Calculated properties

Calculations on Ag9Li (#123) with r2SCAN+SOC yield a volume per atom of 17.0 Å3/atom.

With r2SCAN meta-GGA, we obtain for SrCP2 (R-3m) a volume per atom of 30.8 Å3/atom.

With r2SCAN meta-GGA, we obtain for CsCl-type RbI (Pm-3m) a volume per atom of 43.6 Å3/atom. When RbI (Fm-3m) is measured, the volume is 49.21 Å³/atom (diffraction).

With PET-OMat-S (machine-learned potential), we obtain for CsRbCaCl4 (#107) (+1.2% (001) biaxial strain) a volume per atom of 36.5 Å3/atom.

Calculations on Ca3Tl3SeS2Cl3 (#8) (uniaxial [100] strain of -1%) with r2SCAN+rVV10 yield a volume per atom of 27.9 Å3/atom.

With PET-OMAD-S (machine-learned potential), we obtain for InRu2Al3 (#123) (remark: doubtful: it relaxed to a cell whose proportions differ from the given one's by over 8%) a volume per atom of 15.4 Å3/atom.

Calculations on CdHfZn (I4mm) with DFT (PBEsol) yield a volume per atom of 18.1 Å3/atom.

Calculations on HfAuIn (#216) with DFT (PBEsol) yield a volume per atom of 21.7 Å3/atom.

With BEEF-vdW, we obtain for Mg2AgAlSe4 (#121) (+0.8% (001) biaxial strain) a volume per atom of 26.6 Å3/atom.

Calculations on PdGe2 (#58) with r2SCAN+rVV10 yield a volume per atom of 17.4 Å3/atom.

With DFT (PBEsol), we obtain for InAl3N3P (Pm) a volume per atom of 13.7 Å3/atom.

Calculations on HgGa4P4Se (#160) (+1.5% (0001) biaxial strain) with PET-MAD-S 1.6 (machine-learned potential) yield a volume per atom of 22.2 Å3/atom.